Relaxed structures from a DFT study of interstitial W in SnO2 (P42/mnm)

They can include metastable forms and reference structures, such as a clean host or a free molecule. Learned potentials proposed many of the starting structures, and made any amorphous part.

A periodic cell (O48Sn24W, charge +2), relaxed in HSE06 with forces of up to 0.40 eV/Å left:
73
Lattice="9.5187 0 0 0 9.5187 0 0 0 9.6027" pbc="T T T"
Sn 9.347 0.045 0.004
O 3.319 3.327 0.002
O 8.116 3.251 -0.001
Sn 9.449 4.74 0.004
Sn 4.793 4.769 0.006
O 1.329 6.178 0.008
O 3.288 7.696 0.029
O 7.956 8.104 0
O 1.187 8.749 1.418
O 3.541 0.88 1.586
O 8.588 0.914 1.637
Sn 7.159 2.429 1.635
O 0.903 3.929 1.624
O 5.738 3.884 1.593
O 3.798 5.568 1.634
O 8.552 5.624 1.608
Sn 2.36 2.595 1.669
Sn 2.301 6.916 1.666
Sn 7.177 7.06 1.658
O 5.84 8.591 1.782
O 3.305 8.007 3.147
Sn 0.065 0.029 3.203
O 6.115 1.494 3.158
O 1.401 1.565 3.193
O 3.365 3.303 3.248
O 8.069 3.258 3.236
Sn 9.457 4.75 3.248
Sn 4.811 4.769 3.23
O 6.23 6.239 3.242
O 8.222 8.008 3.175
Sn 4.703 9.513 3.214
O 1.355 6.244 3.272
O 3.752 0.874 4.801
O 8.544 0.865 4.785
Sn 7.089 2.316 4.796
Sn 2.361 2.399 4.801
O 5.719 3.837 4.801
O 0.935 3.876 4.803
O 3.84 5.688 4.805
O 8.526 5.666 4.803
Sn 2.416 7.159 4.808
Sn 7.187 7.215 4.799
O 5.709 8.641 4.791
O 1.032 8.688 4.804
O 3.36 3.319 6.346
Sn 0.043 0.058 6.37
O 6.124 1.487 6.438
O 1.393 1.571 6.406
O 8.075 3.253 6.364
Sn 4.818 4.771 6.374
Sn 9.453 4.758 6.356
O 6.233 6.245 6.361
O 1.356 6.256 6.355
O 8.234 8.011 6.427
Sn 4.713 9.503 6.367
O 3.314 8.002 6.469
O 5.849 8.6 7.81
Sn 2.355 2.622 7.926
Sn 7.182 7.065 7.944
O 3.546 0.93 7.99
O 8.595 0.905 7.965
Sn 7.161 2.433 7.965
O 0.903 3.949 7.979
O 5.735 3.884 8.009
O 3.802 5.57 7.981
O 8.549 5.626 8.001
Sn 2.313 6.917 7.967
O 1.269 8.76 8.25
W 2.836 0.054 9.549
O 6.343 1.497 9.599
O 1.466 1.56 9.598
O 6.145 6.33 9.601
Sn 5.408 9.291 9.601

A periodic cell (O48Sn24W, charge +2), relaxed in DD-RSH-CAM:
73
Lattice="9.5187 0 0 0 9.5187 0 0 0 9.6027" pbc="T T T"
Sn 9.356 0.034 0.006
O 3.294 3.34 0.002
Sn 9.453 4.75 0.004
Sn 4.792 4.762 0.005
O 1.364 6.152 0.01
O 6.174 6.297 -0.001
O 3.27 7.708 0.031
O 1.167 8.736 1.429
O 3.534 0.882 1.592
O 8.605 0.927 1.629
Sn 7.168 2.437 1.636
O 0.884 3.91 1.623
O 5.717 3.863 1.594
O 3.817 5.584 1.632
O 8.576 5.649 1.61
Sn 2.349 2.586 1.672
Sn 2.31 6.924 1.667
Sn 7.178 7.061 1.657
O 5.82 8.574 1.774
Sn 0.062 0.03 3.197
O 6.132 1.48 3.154
O 1.409 1.555 3.201
O 3.34 3.32 3.243
O 8.051 3.279 3.236
Sn 4.806 4.767 3.229
Sn 9.461 4.752 3.245
O 6.246 6.221 3.238
O 3.295 8.01 3.161
O 8.197 8.023 3.177
Sn 4.705 9.507 3.218
O 1.381 6.226 3.268
O 3.773 0.889 4.804
O 8.552 0.888 4.774
Sn 7.084 2.325 4.794
Sn 2.359 2.401 4.797
O 5.697 3.827 4.801
O 0.917 3.867 4.804
O 3.852 5.696 4.805
O 8.551 5.68 4.802
Sn 2.411 7.157 4.814
Sn 7.185 7.204 4.798
O 5.698 8.625 4.79
O 1.005 8.673 4.803
O 3.333 3.334 6.348
Sn 0.024 0.069 6.353
O 6.145 1.474 6.438
O 1.399 1.56 6.397
O 8.06 3.271 6.363
Sn 4.809 4.77 6.375
Sn 9.459 4.762 6.359
O 1.381 6.24 6.364
O 6.248 6.227 6.361
O 8.206 8.03 6.424
Sn 4.721 9.499 6.364
O 3.305 8.012 6.463
O 5.826 8.58 7.819
Sn 2.341 2.62 7.922
Sn 7.179 7.063 7.944
O 3.535 0.935 7.987
O 8.618 0.913 7.969
Sn 7.168 2.439 7.962
O 0.877 3.927 7.979
O 5.715 3.864 8.006
O 3.825 5.589 7.984
O 8.573 5.651 8
Sn 2.324 6.919 7.968
O 1.275 8.752 8.268
W 2.852 0.058 9.555
O 6.388 1.485 9.598
O 1.481 1.551 9.599
O 8.093 3.284 9.6
O 7.939 8.118 9.599
Sn 5.43 9.303 9.601
